Q: What does DFT (r2SCAN) give for C-type praseodymium sesquioxide (remark: without LO-TO splitting)?
A: The top optical phonon is 538 cm⁻¹.
Experiment gives Pr2O3 (P-3m1) a highest zone-centre phonon of 413 cm⁻¹ (single crystal, Raman spectroscopy).